First-principles data

According to r2SCAN-L, monoclinic Y4Zn2Ge2AsN7 [#6] (pair in the far arrangement) (remark: doubtful: it includes the strain energy of another functional's geometry) has an interaction energy of the pair (negative for attraction) of 1.109 eV.
At the WC level, the point defect Si_Ga (site 3 of 3) in tetragonal Ga5AlP6 [#115] (1-in-20 replacement) (remark: doubtful) shows a net spin moment of the cell of 0.360 μB and a largest spin moment on one atom of 0.032 μB.
According to vdW-DF2, a (11-20)-oriented surface of hexagonal Co3NiCu2 [#187] (film thickness 7.4 Å) has a work function of 4.30 eV.
According to HSE06, Au5Ga2Ge2 [C2/m] (remark: doubtful: it includes the strain energy of another functional's geometry) has a formation energy of -0.01 eV/atom.
At the HSE06 level, trigonal Co3AuSn2 [#164] shows a calculated band gap of 0.00 eV.
At the r2SCAN level, a (110)-oriented surface of orthorhombic WSnS3Se [#44] (film thickness 5.1 Å) shows a work function of 5.24 eV.
According to HISS+SOC, a (001)-oriented surface of monoclinic BiGaO3 [#14] (film thickness 3.8 Å) (remark: doubtful: it includes the strain energy of another functional's geometry) has a surface energy of 0.30 J/m2.
According to MS-PBEl, monoclinic Li3Al2GaO6 [#8] (remark: doubtful) has a hole mass (harmonic mean over directions) of 1.558 m_e.
According to PBEsol, tetragonal Cs2AgBiI2Br4 [#139] has a hole mass (harmonic mean over directions) of 0.301 m_e.
At the LDA level, tetragonal rubidium calcium fluoride [#127] shows a formation energy of -3.85 eV/atom.
At the HSE06 level, ilmenite-type magnesium metagermanate shows a calculated widest gap near the Fermi level of 6.004 eV and a calculated gap between filled and empty levels of 6.004 eV. As measured, MgGeO3 (Pbca) has an optical gap of 5.68 eV (polycrystal, 295 K, diffuse reflectance).
According to RS-DDH, tetragonal Cs2MoOCl5 [#107] has a calculated widest gap near the Fermi level of 4.181 eV, a calculated gap between filled and empty levels of 4.181 eV and a largest spin moment on one atom of 0.510 μB.